First-principles data

Calculations on monoclinic CsFeO2 (Cc, No. 9) with r²SCAN+U yield a largest atomic magnetic moment of 3.67 Bohr magnetons, a magnetic polarization J of 0.00 T and a lowest energy among non-FM spin configurations, referenced to FM of -345 meV per magnetic atom. Measurements on CsFeO2 (Pbca) find an ordered moment of 3.9 μB (for Fe, neutron powder diffraction). With r2SCAN, we obtain for tetragonal BLiO2 (P41212, No. 92) a modulus of rigidity (G) of 115.5 GPa and an elastic modulus of 281 GPa.